Compound & Symmetry & Case & Method & Remark & Result & experiment \\
\hline
CaMgSeS & Amm2, no. 38 & - & PBEsol & without LO-TO splitting & top optical phonon 346 cm-1 & - \\
FrKTiCl6 & F-43m, no. 216 & - & HSE06 & doubtful & mean electron mass 2.82 m_e & - \\
L12 Ni3Ge & - & -4.5% (111) biaxial strain, out-of-plane dimension fixed & PBEsol & - & mean Fermi velocity 1.614 10⁵ m/s; energy relative to the unstrained cell 84.61 meV/atom; mean in-plane stress, positive in tension -31.17 GPa & - \\
NaSr2RbCl6 & R3, no. 146 & - & DD-r2SCANH & - & calculated smallest direct gap 8.826 eV & - \\
ordered Sn0.125Si0.875C & P-4m2, no. 115 & - & GFN1-xTB (tight binding) & without LO-TO splitting & top optical phonon 795 cm-1 & - \\
LaCu4 & I4/mmm, no. 139 & - & r2SCAN & - & volume 16.7 Å³/atom & LaCu4 (I-4m2): volume 16.92 Å³/atom (diffraction) \\
tantalum diselenide (TaSe2) & R-3m, no. 166 & +1.12% shear, axes [1-100] and [11-20] & rev-vdW-DF2 & without LO-TO splitting & top optical phonon 261 cm-1 & - \\
CH3Cl & Cmc21, no. 36 & external pressure of 1.5 GPa & r2SCAN+D3(BJ) & - & lowest optical phonon at the zone centre (negative if imaginary) 96.43 cm⁻¹ & - \\
Na3Pd & I4/mmm, no. 139 & - & PBEsol & - & density of states within about 0.2 eV of the Fermi level 0.353 states/eV per atom; mean Fermi velocity 6.585 10⁵ m/s & - \\
Be2CdZn3Te6 & P3m1, no. 156 & - & PBEsol & - & lowest optical phonon at the zone centre (negative if imaginary) 24.64 cm⁻¹; mean electronic relative permittivity 8.514; long-wavelength refractive index (mean over directions) 2.918 & - \\
Ba2La4SO7 & R3m, no. 160 & - & r2SCAN & doubtful & hole mass (harmonic mean over directions) 2.497 m_e & - \\
BaCu2GeS4 & P3121, no. 152 & ε_biax = +0.8% in the (0001) plane & r2SCAN & - & strain normal to the (0001) plane -0.601 % & - \\